Simulation summary

Calculations on Sn4TeSe3 (Pm) with r2SCAN+rVV10 yield a compression modulus of 29 GPa.
Calculations on Li3BiBr6 (C2/m) with hybrid DFT (HSE06) yield a theoretical energy band gap of 3.93 eV.
With HSEsol, we obtain for chalcopyrite CuAlS2 a formation enthalpy of -1.00 eV/atom.
With a fit to the RPA's screening (on r2SCAN's bands), we obtain for Tl3AsSe4 (Pnma) a screening wavenumber of 1.15 Å⁻¹.
Calculations on the HoNiSi2 (110) surface (Cmcm) (spin polarisation off) with DFT (r2SCAN) yield a WF of 3.35 eV.
With r2SCAN+rVV10, we obtain for AsSeS5 (P1) an elastic shear modulus of 4 GPa and an elastic modulus of 11 GPa.
With G0W0 with spin-orbit coupling, we obtain for monoclinic GeP (C2/m) a theoretical energy band gap of 1.21 eV. In experiments on it, the band gap is 0.9 eV.
Calculations on Na2FeCl4 (Pbam) with r2SCAN+U+rVV10 yield an atomic volume of 21.5 A^3/atom.
With DFT (r2SCAN), we obtain for Y2V2O7 (Fd-3m) a magnetic moment per atom of 0.18 Bohr magnetons per atom.
With revTPSS, we obtain for La2Ga6Al (P-3m1) an atomic volume of 20.0 A^3/atom.
With hybrid DFT (HSE06), we obtain for ilmenite CdSnO3 (R-3) a theoretical direct gap Eg^dir of 2.91 eV and a theoretical SOC-corrected band gap of 2.83 eV. When it is measured, the band gap is 3.07 eV (ilmenite).
With DFT (r2SCAN), we obtain for MgB2O4 (P2_1/c) a calculated density of 3.29 g cm⁻³, an energy above the convex hull of competing phases of 37 meV atom⁻¹ and an energy of cohesion of 6.36 eV/atom.